DFT results

- beta-GaS (P63/mmc): r2SCAN+rVV10 calculated least direct gap 2.24 eV [experimental value: smallest direct gap 2.92 eV (modulated reflectance at room temperature)]
- Gd₂MgSiO₆ (P2₁/c): r2SCAN calculated least direct gap 4.76 eV
- Cs₂AgNbSe₄ (cesium silver niobium selenide) (Fddd): HSE06 calculated least direct gap 2.80 eV
- Cs₂Rb₂Sc₃F₁₃ (cesium rubidium scandium fluoride) (P4/mmm): r2SCAN calculated least direct gap 4.53 eV
- K₄CdO₂F₂ (I4/mmm): r2SCANh calculated least direct gap 3.14 eV, density 3.12 g/cm³
- Li₂BeGeO₄ (Pc): HSE06 calculated least direct gap 6.60 eV
- Ag₂Zn₂TeO₆ (C2/m): r2SCANh calculated least direct gap 2.09 eV, calculated band gap with spin-orbit coupling 1.95 eV, density 6.23 g/cm³, energy above competing phases 27 meV/atom
- Ca₂SbI (R3̄m): HSE06 calculated least direct gap 2.17 eV
- gamma-MgH₂: r2SCAN calculated least direct gap 4.42 eV
- LiTaN₂ (lithium tantalum nitride) (R3̄m): r2SCAN calculated least direct gap 2.26 eV
- scheelite-type BaWO4 (I41/a): PBE0 calculated least direct gap 7.24 eV, density 6.29 g/cm³, energy above competing phases -112 meV/atom [experimental value: density 6.4 g/cm³ (tetragonal)]
- Li₄Ga₃H₁₂(BH₄) (Pm): r2SCAN calculated least direct gap 5.53 eV